Computed values

B3N2As (P3m1), at 6 GPa by WC -> theoretical band gap 0.00 eV
YAsO3 (R3m), on the lattice of InAsO3 by DD-PBE0 -> theoretical band gap 6.57 eV
Mo5RuRhAl (Pmm2) by HSE06 -> theoretical band gap 0.00 eV
Mg2Cd4SeTe5 (P3m1) by SCAN -> theoretical band gap 0.96 eV
ScAlN2 (P4/mmm), +0.8% biaxial strain in the (001) plane by HSE06 -> theoretical band gap 1.83 eV
ScIn2AlN4 (Cmmm), at 6 GPa by RS-DDH -> theoretical band gap 2.22 eV
Hf4S7Te (Pm) by HSE06+D3(BJ) -> theoretical band gap 0.21 eV
Ga2Sc2AlN5 (R3m), at 9 GPa by GW (G0W0@HSE06) -> theoretical band gap 1.95 eV
BaNiGa2 (R-3m) by HSE06 -> theoretical band gap 0.00 eV
Al2AsSb (Pmn21), at 6 GPa by HSE06 -> theoretical band gap 1.35 eV
Cu2Si (P4/nmm) by HSE06 -> theoretical band gap 0.00 eV
AgBC4N4 (P-43m) by RS-DDH -> theoretical band gap 8.06 eV
C15 NbCr2 (Fd-3m), +1.5% biaxial strain in the (001) plane by HISS -> theoretical band gap 0.00 eV
NaKPdC2 (P3m1) by sX-LDA -> theoretical band gap 1.97 eV
TiRuAl2 (P-6m2) by PBEsol+DMFT -> theoretical band gap 0.00 eV
SnSiSSe3 (Cm) by HISS -> theoretical band gap 1.31 eV
In2BP3 (I-4m2) by WC -> theoretical band gap 0.32 eV
seleninyl difluoride (P1), at 1 GPa by HSE06+D3(BJ) -> theoretical band gap 5.73 eV
HfNbTa2Ge2 (Cmcm), at 5 GPa by r²SCAN+SOC -> theoretical band gap 0.00 eV
Ta8Al (I4/mmm) by HSE06 -> theoretical band gap 0.00 eV
V6CN2 (P312) by PBEsol+DMFT -> theoretical band gap 0.00 eV
Ca2PtNiGe2 (P-4m2) by PBEsol+DMFT -> theoretical band gap 0.00 eV
silicon ditelluride (Ibam), +1.5% biaxial strain in the (001) plane by r²SCANh -> theoretical band gap 1.02 eV
As5P3 (P3m1), +3% uniaxial strain along [11-20] by HSE06+D3(BJ) -> theoretical band gap 0.00 eV
Sr2MgS3 (P-3m1) by HSE06 -> theoretical band gap 3.46 eV
Al6GaN3As4 (R3m) by HSE06 -> theoretical band gap 0.00 eV
SrCu3SO3 (Pm) by r²SCAN+D3(BJ)-ATM -> theoretical band gap 0.00 eV
Na2YBiTeSe3 (Pm) by r2SCAN -> theoretical band gap 2.09 eV
MgZnS2 (R3m) by OFR2 -> theoretical band gap 2.61 eV
InGa2BP4 (R3m), on the lattice of InGa2BAs4 by r²SCAN-L -> theoretical band gap 0.17 eV
In3GaP4 (Amm2), on the lattice of In3GaAs4 by PBEsol (remark: doubtful: the gap is so narrow that the bands may be crossed or inverted) -> theoretical band gap 0.02 eV; vs measured: In0.75Ga0.25P (P63mc): band gap 1.6 eV (nanostructure, 10 K, photoluminescence assigned to band-to-band emission)
zinc monosulfide (P3m1), -2% biaxial strain in the (11-20) plane by PBEsol+D3 -> theoretical band gap 2.31 eV; vs measured: unstrained ZnS (F-43m): band gap 3.7 eV (295 K, optical transmission)